DFT (PBEsol) predicts that indium substituting for silicon (site 1 of 2) in C4HfSi2W [P3m1] (site fraction 1/8) has a DOS within ~0.4 eV of E_F of 0.356 states/eV per atom.
DD-r²SCANH gives Sn substituting for Bi (site 2 of 2) in CsBi2Br7 [P-1] (1 in 8) (remark: doubtful) a calculated max. energy gap near E_F of 1.802 eV.
DFT (PBEsol) predicts that BaN3W (001) [C2/m] (film thickness 12.4 Å) has a calculated band gap of 1.18 eV.
HSE06 hybrid DFT gives Pt2PuSi2 [P4/nmm] (remark: not the ground state) a net magnetization of 1.08 Bohr magnetons per atom.
r²SCAN+SOC gives ordered HfTa0.5Nb0.5N [P4mm] a DOS within ~0.4 eV of E_F of 0.443 states/eV per atom and an enthalpy of mixing ΔH_mix from the P4/nmm end members HfNbN and HfTaN of 0.075 meV/atom.
DFT (PBEsol) gives Ag2In3SnZr2 [Fmmm] a ΔE_f of -0.33 eV atom⁻¹.
r²SCAN+rVV10 predicts that a neutral zirconium-site vacancy (site 2 of 2) in ordered Hf0.25Zr0.75Co [Pmmm] (32-atom supercell, referenced to the pure elements) (remark: doubtful: it includes the strain energy of another functional's geometry) has a formation energy E_f of 1.08 eV.
DFT (PBEsol) gives Lu substituting for Ba in Ba2IrO4 [I4/mmm] (1 in 10) a DOS within ~0.4 eV of E_F of 0.433 states/eV per atom.
r2SCAN meta-GGA predicts that AlY4Zn3 [R-3m] has a DOS within ~0.2 eV of E_F of 0.748 states/eV per atom.
MACE-MPA-0 (machine-learned potential) gives a neutral mercury-site vacancy in CsHgRbSn [Amm2] (32-atom supercell, referenced to the pure elements) a formation energy E_f of 0.84 eV.
r2SCAN meta-GGA predicts that a neutral In-on-Ga antisite (site 1 of 2) in InCu3Ga4O8 [Pmm2] (32-atom cell, from the pure elements) has a formation energy E_f of 1.46 eV.
WC predicts that AlAuNiZr (10-10) [P-3m1] (film thickness 11.0 Å) has a DOS within ~0.2 eV of E_F of 0.634 states/eV per atom.
DFT (PBEsol) predicts that AlCo3Mn5Nb3 [P3m1] has a cell length a of 4.700 angstrom and a c lattice constant of 7.688 angstrom.
Experimentally, undoped LaVO4 (monoclinic monazite, P21/c) has a band gap of 3.5 eV (powder). HSE06 hybrid DFT gives rhodium substituting for vanadium in monoclinic lanthanum vanadate (site fraction 1/4) a calculated max. energy gap near E_F of 2.720 eV and a calculated energy separation between the highest filled and lowest empty states of 2.720 eV.
r2SCAN meta-GGA gives a neutral ruthenium-site vacancy (site 3 of 3) in Al6Ru5 [C2/m] (calculated in a cell of 33 atoms) an average outward relaxation of the first-neighbor shell around the defect of -0.014 angstrom and a greatest distance moved by any host atom of 0.052 angstrom.
HSE06 hybrid DFT predicts that a neutral bromine-site vacancy (site 4 of 4) in ferroelectric α-potassium tetrabromozincate [P21] (28-atom supercell, referenced to the pure elements) (remark: doubtful: it includes the strain energy of another functional's geometry) has a formation energy E_f of 3.43 eV.
DFT (PBEsol) predicts that Ba2FN [R-3m] has a calculated band gap of 0.89 eV.
MACE-MPA-0+D3(BJ) (machine-learned potential) predicts that BaF6V (11-20) [R-3m] (film thickness 7.4 Å) has a γ_surf of 0.35 J/m².
SevenNet-l3i5 (machine-learned potential) predicts that Ba4S12Sn3Ti [I4mm] has a mean atomic volume of 27.5 Å³/atom.
MACE-MPA-0 (machine-learned potential) predicts that Sc2SbSe [R-3m] has a single-crystal elastic constant C44 of 60.19 GPa, a Hill-averaged Poisson ratio of 0.235, a longitudinal sound speed in the polycrystalline material of 4.777 km/s, a transverse sound velocity v_t of the polycrystalline aggregate of 2.811 km/s and an elastic Debye temperature θ_D of 326.2 K.
HISS predicts that ordered Mg0.4Cd0.6S0.4Se0.6 (010) [Cm] (film thickness 4.2 Å) has a valence band maximum below the vacuum level of 7.05 eV.
revTPSS gives H6MnNaRb2 [P-3m1] (remark: doubtful: it includes the strain energy of another functional's geometry) a ΔE_f of -0.15 eV atom⁻¹.
DFT-LDA gives Na substituting for Ti in C15 TiCo2 [Fd-3m] (1 in 8) a DOS within ~0.4 eV of E_F of 1.378 states/eV per atom.
DFT (PBEsol) gives AsSc4Te4 (010) [C2/m] (film thickness 6.0 Å) a γ_surf of 0.90 J/m².
rVV10 gives a 2D slab of plumboselite (O5Pb3Se) (2-layer stack) a CBM depth below vacuum of 2.78 eV.
SCAN+rVV10 gives NbReS2Te2 [Imm2] a DOS within ~0.4 eV of E_F of 0.500 states/eV per atom.
HSE06 hybrid DFT predicts that a (010) film of RuCuO4 (about 9 Å thick ({100} on the underlying tetragonal axes), with N for the outermost O) has a DOS within ~0.2 eV of E_F of 0.242 states/eV per atom.
DFT (PBEsol) gives Nb10Ta (001) [C2/m] (film thickness 14.1 Å) a calculated band gap of 0.00 eV.
DFT (PBEsol) gives Mo3Nb2W6 (110) [C2/m] (film thickness 4.4 Å) a WF of 4.36 eV.
MS1 predicts that a 2D slab of PtSSe3Zr [Pm] (2-layer stack) (remark: doubtful) has a CBM depth below vacuum of 4.59 eV.
DFT-LDA predicts that PbS6SnSr4 [C2] has a mean atomic volume of 25.3 Å³/atom.
DFT-LDA gives cadmium substituting for calcium (14-fold site) in Ca5Ga2Mg [Fmmm] (site fraction 1/20) a DOS within ~0.4 eV of E_F of 0.875 states/eV per atom.